Rb3K3CoF8 (R-3m) by r2SCAN+U -> cell volume per atom 20.3 Å3/atom
sodium metaniobate (Pna2_1, No. 33) by r2SCAN meta-GGA -> cell volume per atom 11.8 Å3/atom; vs measured: NaNbO3 (Pbcm): volume 11.88 Å³/atom (diffraction)
K3Tl2PtO6 (C2/m) by r2SCAN meta-GGA -> cell volume per atom 15.4 Å3/atom
ScCdIO6 (P-31c, No. 163) by r2SCAN meta-GGA -> cell volume per atom 12.8 Å3/atom
CsTlGeOS2 (C2/m) by r2SCAN+rVV10 -> cell volume per atom 27.4 Å3/atom
SrAgSe2O6 (C2/c, No. 15) by r2SCAN meta-GGA -> cell volume per atom 16.4 Å3/atom
TiRh5Zn4 (P4/mmm) by r2SCAN meta-GGA -> cell volume per atom 13.6 Å3/atom
AlBi2Se2BrCl4 (P-1, No. 2) by r2SCAN+rVV10 -> cell volume per atom 27.7 Å3/atom; vs measured: volume 28.38 Å³/atom (293 K, diffraction)